Computed values

Calculations on ZrMn$_4$ZnGa$_2$ (#141) with r²SCAN yield a heat of formation of -0.19 eV/atom.
Calculations on ZnAl2Se4 (Fd-3m) with PBE yield a heat of formation of -0.80 eV/atom.
Calculations on Pb$_3$TaSe$_2$ (#187) (non-spin-polarized) with r²SCAN yield a volume of 26.8 Å³ per atom.
With r²SCAN+rVV10, we obtain for CsTiF$_4$ (#123) a volume of 17.3 Å³ per atom. Experimentally, CsTiF4 (P4/nmm) has a volume of 16.91 Å³/atom (diffraction).
With HSE06, we obtain for YOCl (I4/mmm) a calculated minimum vertical gap between the valence and conduction bands of 6.20 eV.
With r²SCAN, we obtain for NaInF$_4$ (#14) a calculated density of 4.12 g cm⁻³ and an energy of cohesion of 4.06 eV/atom.
With r²SCAN, we obtain for LuMoB$_4$ (#65) a volume of 10.2 Å³ per atom.
With HSE06, we obtain for Tl$_2$PtAs$_2$S$_6$ (#147) a calculated minimum vertical gap between the valence and conduction bands of 1.83 eV.